DFT results

GaAl2N3 (Imm2), +1% biaxial strain parallel to (001) by GGA-PBEsol (remark: without LO-TO splitting) → highest phonon wavenumber at q = 0 (without LO–TO splitting) 707 cm-1
15R-ZnS (R3m), -0.8% biaxial strain in the (0001) plane by GGA-PBEsol (remark: without LO-TO splitting) → highest phonon wavenumber at q = 0 (without LO–TO splitting) 342 cm-1; vs experiment: unstrained ZnS (F-43m): highest zone-centre phonon 277.5 cm⁻¹ (16 K, Raman scattering)
YNbO4 (I41/amd) by GGA-PBEsol (remark: without LO-TO splitting) → highest phonon wavenumber at q = 0 (without LO–TO splitting) 898 cm-1; vs experiment: YNbO4 (M fergusonite (monoclinic), C2/c): highest zone-centre phonon 832 cm⁻¹ (Raman-active modes only, Raman spectroscopy)
zinc-blende BeSe (F-43m), P = 10 GPa by r²SCAN (remark: without LO-TO splitting) → highest phonon wavenumber at q = 0 (without LO–TO splitting) 572 cm-1; vs experiment: BeSe (F-43m): highest zone-centre phonon 501 cm⁻¹ (film, Raman scattering)